{"compound": "tetragonal InLiO2 (0 0 1) surface", "system": "t_film = 7.1 Å", "method": "HSE06@PBE", "computed band-gap energy [eV]": 2.3, "experiment": "InLiO2 (I41/amd): optical gap = 4.0 eV (from a Tauc plot, at an unstated temperature, by diffuse reflectance, on a powder)"}
{"compound": "FeB-type TiSi", "space_group": "Pnma", "system": "(100) surface, 9.7 Å film", "method": "GGA-PBEsol", "average nearest-neighbor distance ⟨dNN⟩ [Å]": 2.441, "slab thickness between the outermost nuclei [Å]": 8.069, "shortest interatomic distance [Å]": 2.367}
{"compound": "Al7InP6As2", "space_group": "C2", "system": "Ru substituting for Al (site 4 of 4), 1 in 14", "method": "DFT-LDA", "remark": "doubtful: the moment doesn't fit the electron count, so bands are partly filled on this k-mesh", "total magnetization of the cell [Bohr magnetons]": 0.555, "maximum spin magnetic moment on a single atom [Bohr magnetons]": 0.266}
{"compound": "WC-type NbN (11-20) surface", "space_group": "P-6m2, hexagonal", "system": "t_film = 5.9 Å", "method": "GGA-PBEsol", "surface energy σ [J/m²]": 3.2}
{"compound": "ordered Ge0.5SiSn0.5C", "space_group": "P3m1, trigonal", "method": "DFT-LDA", "density of electronic states g(E) within roughly 0.4 eV on either side of the Fermi level [states/eV per atom]": 0.130}
{"compound": "BiSi2NbO8 (1 0 0) surface", "space_group": "I-4m2, tetragonal", "system": "t_film = 10.2 Å", "method": "GGA-PBE", "electron affinity χ [eV]": 4.9}
{"compound": "TaW2N3", "space_group": "P-6m2", "method": "r²SCAN", "density of electronic states g(E) within roughly 0.4 eV on either side of the Fermi level [states/eV per atom]": 0.380}
{"compound": "wurtzite MgTe", "method": "r2SCAN+D4", "formation energy [eV/atom]": -1.1, "experiment": "formation enthalpy = -208 kJ/mol (wurtzite (B4), 298 K)"}
{"compound": "dhcp Al", "space_group": "P63/mmc", "system": "(0001) surface, 16.4 Å film", "method": "GGA-PBEsol", "work function [eV]": 4.1, "experiment": "Al (Fm-3m): work function = 4.3 eV (approximate value)"}
{"compound": "In3MgAg8La4", "space_group": "Pm-3m, cubic", "method": "r²SCAN", "density of electronic states g(E) within roughly 0.4 eV on either side of the Fermi level [states/eV per atom]": 0.505}
{"compound": "ZnCd2Te3 (11-20) surface", "space_group": "P3m1, trigonal", "system": "t_film = 4.6 Å", "method": "PET-MAD-S 1.6+D3(BJ) (machine-learned potential)", "surface energy σ [J/m²]": 0.3}
{"compound": "Zn4RbAs3", "space_group": "P4/mmm, tetragonal", "system": "neutral zinc-on-arsenic antisite (Zn_As) (4-fold site), 32-atom simulation cell, with respect to the elemental phases", "method": "GGA-PBEsol", "ΔEf [eV]": 2.0}
{"compound": "WSSe", "space_group": "Imm2, orthorhombic", "system": "sheet, number of layers: 2", "method": "PBE+D3(BJ)", "ionization energy [eV]": 5.0}
{"compound": "Ga2IrLi", "system": "(110) film, around 8 angstroms thick, outermost lithium swapped out for magnesium", "method": "r2SCAN+rVV10", "density of electronic states g(E) within roughly 0.2 eV on either side of the Fermi level [states/eV per atom]": 0.428}
{"compound": "FeLiAs", "space_group": "P4/nmm, tetragonal", "method": "GGA-PBE", "cell volume per atom [Å^3/atom]": 15, "experiment": "volume = 14.94 Å³/atom (100 K, diffraction)"}
{"compound": "PdAu2", "space_group": "Cmcm", "system": "(001) surface, 4.1 Å film", "method": "GGA-PBE", "average nearest-neighbor distance ⟨dNN⟩ [Å]": 2.813, "slab thickness between the outermost nuclei [Å]": 2.085, "shortest interatomic distance [Å]": 2.795}
{"compound": "PdPtGe2 (0 1 0) surface", "space_group": "P21/m, monoclinic", "system": "t_film = 3.6 Å", "method": "GGA-PBE", "work function [eV]": 4.8}
{"compound": "Ni4Co (0 0 1) surface", "space_group": "C2/m, monoclinic", "system": "t_film = 5.2 Å", "method": "GGA-PBEsol", "density of electronic states g(E) within roughly 0.2 eV on either side of the Fermi level [states/eV per atom]": 1.542, "spin polarization near the Fermi level [%]": -76.61, "maximum spin magnetic moment on a single atom [Bohr magnetons]": 1.688}
{"compound": "SnNb3Se5S3", "system": "sheet", "method": "WC", "remark": "doubtful: it includes the strain energy of another functional's geometry", "E_mix (reference: Nb3SnS8 and Nb3SnSe8 sheets of the same type) [meV per atom]": 7.029}
{"compound": "MgSrO2 (0 0 1) surface", "space_group": "Pnma, orthorhombic", "system": "t_film = 10.8 Å", "method": "GGA-PBEsol", "surface energy σ [J/m²]": 1.2}
{"compound": "SnPdNiAu (11-20) surface", "space_group": "P3m1, trigonal", "system": "t_film = 8.0 Å", "method": "GGA-PBE", "work function [eV]": 4.6}
{"compound": "WS2", "space_group": "P63/mmc, hexagonal", "system": "sheet, 1L", "method": "DFT-LDA", "ionization energy [eV]": 5.9, "experiment": "WS2 (R3m): ionisation energy = 5.74 eV (film, 1 layer)"}
{"compound": "NbSSe", "space_group": "P3m1, trigonal", "system": "sheet, number of layers: 4", "method": "PBE+D3(BJ)", "remark": "doubtful", "work function [eV]": 4.9}
{"compound": "Hf2ZrS2Se4", "space_group": "Cm", "system": "sheet, 2 layers", "method": "PBE+D3(BJ)", "ionization energy [eV]": 5.6}
{"compound": "Fe2Mn", "space_group": "Fmmm, orthorhombic", "method": "GGA-PBEsol", "cell volume per atom [Å^3/atom]": 11}
{"compound": "GaSc2La3Te9", "space_group": "P31m, trigonal", "method": "PBE+D3(BJ)", "hole conductivity effective mass (directional harmonic mean) [m₀]": 0.702}
{"compound": "NbTa5C6 (0 1 0) surface", "space_group": "C2/m, monoclinic", "system": "t_film = 14.3 Å", "method": "GGA-PBE", "density of electronic states g(E) within roughly 0.2 eV on either side of the Fermi level [states/eV per atom]": 0.386}
{"compound": "Mg2PCl", "space_group": "P-6m2", "system": "(11-20) surface, 9.0 Å film", "method": "PBE0@PBE", "ionization energy [eV]": 5.9}
{"compound": "Pb2HfSnO6", "space_group": "Amm2", "method": "MACE-MPA-0 (machine-learned potential)", "cell volume per atom [Å^3/atom]": 14}
{"compound": "SnCdPbTe3", "space_group": "Cm, monoclinic", "method": "LDA (VWN)", "computed band-gap energy [eV]": 0.0}
{"compound": "PtAu", "space_group": "P-6m2", "method": "WC", "mean Fermi velocity ⟨vF⟩ [10⁵ m/s]": 7.325}
{"compound": "ordered Na0.5Li0.5C (1 0 0) surface", "space_group": "Imm2, orthorhombic", "system": "t_film = 4.1 Å", "method": "GGA-PBE", "electron affinity χ [eV]": 0.9}